Computed values

Measurements on Al2SiO5 (Pnma) find a band gap of 9.1 eV (single crystal, XPS valence edge plus core-level electron energy loss onset).
Task: estimate the B3PW91 result for sillimanite (Al2SiO5).
Answer: computed width of the largest electronic gap close to E_F 7.382 eV and computed gap between the highest occupied and lowest unoccupied levels 7.382 eV

Task: estimate the HSE06 hybrid DFT result for Re incorporated on the Ru sublattice in Na4RuH6 (R-3c, No. 167) (1/4 substitution) (remark: doubtful).
Answer: computed width of the largest electronic gap close to E_F 1.562 eV

Task: estimate the r2SCAN+rVV10 result for Cu2PtC6N8H6 (P-3m1, No. 164).
Answer: computed width of the largest electronic gap close to E_F 2.409 eV and computed gap between the highest occupied and lowest unoccupied levels 2.409 eV

Task: estimate the r2SCAN+rVV10 result for Ge substituting for Al in Al2SiTe (I-42d) (1 in 16) (remark: doubtful).
Answer: computed width of the largest electronic gap close to E_F 0.711 eV

When undoped ZrS2 (phase not stated) is measured, the band gap is 1.68 eV (indirect).
Q: What does HSE06 hybrid DFT give for Se incorporated on the S sublattice (site 2 of 3) in ZrS2 (C2/m, No. 12) (Se doping level: 16.7%)?
A: The computed width of the largest electronic gap close to E_F is 1.591 eV and the computed gap between the highest occupied and lowest unoccupied levels is 1.591 eV.

Q: What does PBEsol+D3 give for CdHgZn2Se4 (Pmm2, No. 25)?
A: The computed width of the largest electronic gap close to E_F is 0.411 eV and the computed gap between the highest occupied and lowest unoccupied levels is 0.411 eV.

Q: What does HSE06 hybrid DFT give for As incorporated on the N sublattice (next to 1 Al, 1 Ge and 2 Mg) in MgAl2GeN4 (Pm, No. 6) (1/16 substitution)?
A: The computed width of the largest electronic gap close to E_F is 1.870 eV and the computed gap between the highest occupied and lowest unoccupied levels is 1.870 eV.

Task: estimate the rMGGAC result for CdAl4Sb4S (Cm, No. 8).
Answer: computed width of the largest electronic gap close to E_F 1.537 eV and computed gap between the highest occupied and lowest unoccupied levels 1.537 eV

Task: estimate the r2SCAN+D3(BJ)-ATM result for C incorporated on the N sublattice (site 5 of 8) in YSc4In3N8 (Pm, No. 6) (1/16 substitution).
Answer: computed width of the largest electronic gap close to E_F 1.264 eV and computed gap between the highest occupied and lowest unoccupied levels 0.000 eV

Task: estimate the r2SCAN meta-GGA result for a neutral O vacancy (4-fold site) in CsVS2O8 (P-3) (36-atom cell).
Answer: computed width of the largest electronic gap close to E_F 1.107 eV and computed gap between the highest occupied and lowest unoccupied levels 0.959 eV

Task: estimate the RS-DDH result for Hg incorporated on the Zn sublattice (site 1 of 3) in Mg2Zn5O7 (Imm2, No. 44) (1/10 substitution).
Answer: computed width of the largest electronic gap close to E_F 3.137 eV and computed gap between the highest occupied and lowest unoccupied levels 3.137 eV

Q: What does vdW-DF2 give for the neutral Se vacancy (site 7 of 9) in Ta2Se9 (P-1, No. 2) (supercell size: 44 atoms)?
A: The computed width of the largest electronic gap close to E_F is 0.480 eV and the computed gap between the highest occupied and lowest unoccupied levels is 0.480 eV.

Q: What does r2SCAN0 give for In substituting for Si in SiS2 (P21/c) (12.5% In)?
A: The computed width of the largest electronic gap close to E_F is 3.155 eV, the computed gap between the highest occupied and lowest unoccupied levels is 1.117 eV, the total spin moment per cell is 1 μ_B and the highest spin moment of any atom is 0.384 μ_B.

Q: What does HSE06 hybrid DFT give for S incorporated on the O sublattice (site 1 of 2) in CaCu2O4 (Pmna, No. 53) (1/16 substitution)?
A: The computed width of the largest electronic gap close to E_F is 2.369 eV and the computed gap between the highest occupied and lowest unoccupied levels is 2.369 eV.

Task: estimate the r2SCANh result for Ag substituting for Cu in Cu2ZnGeTe4 (I-42m) (1 in 8) (remark: doubtful).
Answer: computed width of the largest electronic gap close to E_F 0.364 eV

Task: estimate the optB86b-vdW+SOC result for the neutral Rb vacancy (6-fold site) in Rb3CrH6 (Fm-3m, No. 225) (supercell size: 40 atoms).
Answer: computed width of the largest electronic gap close to E_F 2.046 eV and computed gap between the highest occupied and lowest unoccupied levels 0.000 eV

Q: What does DSH give for ordered In0.75Al0.25As (Cm, No. 8)?
A: The computed width of the largest electronic gap close to E_F is 0.936 eV and the computed gap between the highest occupied and lowest unoccupied levels is 0.936 eV.

Task: estimate the r2SCAN meta-GGA result for Pb incorporated on the Ag sublattice in NaAgIn2Te4 (I-4, No. 82) (1/4 substitution).
Answer: computed width of the largest electronic gap close to E_F 0.878 eV and computed gap between the highest occupied and lowest unoccupied levels 0.000 eV

Task: estimate the DD-PBE0 result for Hf incorporated on the Pt sublattice in PtN2 (Pa-3, No. 205) (1/8 substitution).
Answer: computed width of the largest electronic gap close to E_F 0.917 eV and computed gap between the highest occupied and lowest unoccupied levels 0.917 eV

Q: What does HSE06 hybrid DFT give for Si incorporated on the Al sublattice in Cs2LiAlCl6 (Fm-3m, No. 225) (1/4 substitution)?
A: The computed width of the largest electronic gap close to E_F is 2.425 eV, the computed gap between the highest occupied and lowest unoccupied levels is 1.134 eV, the total spin moment per cell is 1 μ_B and the highest spin moment of any atom is 0.304 μ_B.

Task: estimate the HSE06 hybrid DFT result for a neutral Se vacancy in YSeF (P4/nmm) (24-atom cell).
Answer: computed width of the largest electronic gap close to E_F 1.785 eV and computed gap between the highest occupied and lowest unoccupied levels 0.000 eV

When undoped SrBi2O6 (P-31m) is measured, the optical gap is 2.0 eV (diffuse reflectance).
Q: What does DFT (PBEsol) give for Ti incorporated on the Bi sublattice in SrBi2O6 (P-31m, No. 162) (1/6 substitution)?
A: The computed width of the largest electronic gap close to E_F is 1.293 eV and the computed gap between the highest occupied and lowest unoccupied levels is 0.000 eV.

Q: What does DD-PBE0 give for neutral antisite Ge on the Si sublattice (site 7 of 7) in GeSi13 (P1, No. 1) (supercell size: 42 atoms)?
A: The computed width of the largest electronic gap close to E_F is 0.955 eV and the computed gap between the highest occupied and lowest unoccupied levels is 0.955 eV.

Task: estimate the DFT (PBEsol) result for Hg incorporated on the Ga sublattice (site 3 of 6) in Ga6AlP6As (R3m, No. 160) (1/18 substitution).
Answer: computed width of the largest electronic gap close to E_F 0.923 eV and computed gap between the highest occupied and lowest unoccupied levels 0.000 eV

Q: What does BEEF-vdW give for ordered Sc0.625In0.375N (P2/m, No. 10)?
A: The computed width of the largest electronic gap close to E_F is 0.978 eV and the computed gap between the highest occupied and lowest unoccupied levels is 0.978 eV.

Task: estimate the HSE06 hybrid DFT result for the neutral Sc vacancy in ScZnCrO4 (Imma, No. 74) (supercell size: 28 atoms).
Answer: computed width of the largest electronic gap close to E_F 0.823 eV, computed gap between the highest occupied and lowest unoccupied levels 0.547 eV, total spin moment per cell 1 μ_B and highest spin moment of any atom 2.463 μ_B

Q: What does HSE06 hybrid DFT give for Li2MgMnF6 (R3)?
A: The computed width of the largest electronic gap close to E_F is 5.939 eV, the computed gap between the highest occupied and lowest unoccupied levels is 5.939 eV and the highest spin moment of any atom is 4.428 μ_B.

Task: estimate the DD-RSH-CAM result for the neutral I vacancy (site 1 of 3) in Rb2CoI4 (P21/m, No. 11) (supercell size: 28 atoms) (remark: doubtful).
Answer: computed width of the largest electronic gap close to E_F 4.050 eV

As measured, undoped Mg0.25Zn0.75Te (alloy, F-43m) has a band gap of 2.4 eV (UV-vis-NIR transmittance).
Q: What does HSE12s give for Cd incorporated on the Zn sublattice (site 1 of 2) in ordered Mg0.25Zn0.75Te (Amm2, No. 38) (Cd doping level: 5.56%)?
A: The computed width of the largest electronic gap close to E_F is 2.264 eV and the computed gap between the highest occupied and lowest unoccupied levels is 2.264 eV.

Task: estimate the r2SCAN meta-GGA result for W incorporated on the Ta sublattice in K3TaSe2Po2 (Fmm2, No. 42) (1/4 substitution).
Answer: computed width of the largest electronic gap close to E_F 0.780 eV and computed gap between the highest occupied and lowest unoccupied levels 0.343 eV

Task: estimate the PBEsol+D3(BJ) result for ZnSiO3 (R32, No. 155).
Answer: computed width of the largest electronic gap close to E_F 3.362 eV and computed gap between the highest occupied and lowest unoccupied levels 3.362 eV

Q: What does HSE06 hybrid DFT give for As incorporated on the Sb sublattice (site 4 of 4) in InGa5Sb6 (R3, No. 146) (1/24 substitution)?
A: The computed width of the largest electronic gap close to E_F is 0.441 eV and the computed gap between the highest occupied and lowest unoccupied levels is 0.441 eV.